DFT results

Crystal & Symmetry & Case & Method & Result & experiment \\
\hline
tetragonal Hg4ZnS5 & I-4m2, tetragonal & [100] axis strained uniaxially by -0.5% & HSE06 & calculated E_g (direct) 0.744 eV; strain energy E_s 0.109 meV atom⁻¹; tension-positive uniaxial stress -0.282 GPa & - \\
monoclinic SrCa5Te6 & C2/m, monoclinic & - & HSE06 & calculated E_g (direct) 3.074 eV; orientationally averaged effective hole mass (harmonic average) 0.334 m_e & - \\
orthorhombic SrCd2O3 & Immm, orthorhombic & at the lattice parameters of SrZn2O3 & HSE06 & calculated E_g (direct) 2.698 eV & - \\
BaSrMgAs2 & Cmc21 & - & HISS+SOC & calculated E_g (direct) 1.936 eV & - \\
cinnabar (HgS) & P3221 & +1.5% uniaxial strain along [0001] & HSE06+D3(BJ) & calculated E_g (direct) 2.322 eV & unstrained HgS (P3221): band gap 2.0 eV \\
tetragonal Na3H2At & I4/mmm, tetragonal & +1% (001) biaxial strain & WC & calculated E_g (direct) 3.399 eV & - \\
tetragonal Sr3STe2 & I4/mmm, tetragonal & - & SCAN+rVV10 & calculated E_g (direct) 2.221 eV & - \\
scheelite CaWO4 & - & - & HSE06 & calculated E_g (direct) 5.709 eV & - \\
chalcopyrite CuBSe2 & - & -4.5% (100) biaxial strain & HISS+SOC & calculated E_g (direct) 2.331 eV; strain energy E_s 36.46 meV atom⁻¹; mean in-plane stress (negative in compression) -7.989 GPa & - \\
trigonal Al2AsSb & P3m1, trigonal & +1% biaxial (0001) strain at constant perpendicular cell length & PBEsol & calculated E_g (direct) 0.232 eV & - \\
tetragonal CuCd2AlSe4 & I-42m, tetragonal & at the lattice parameters of CuZn2AlSe4 & optB88-vdW & calculated E_g (direct) 1.248 eV & - \\
tetragonal CuGa3P2Se2 & P-4m2, tetragonal & - & HSEsol & calculated E_g (direct) 1.508 eV & - \\